How well do first-principles methods describe Mn6Ni16P7 (Fm-3m)?

Volume: calculated: r2SCAN meta-GGA 11.21 Å³/atom; GGA-PBE 11.36 Å³/atom | experiment: 11.57 Å³/atom (diffraction)
Lattice constant a: calculated: GGA-PBEsol 10.84 Å; GGA-PBE 10.96 Å | experiment: 11.031 Å (diffraction)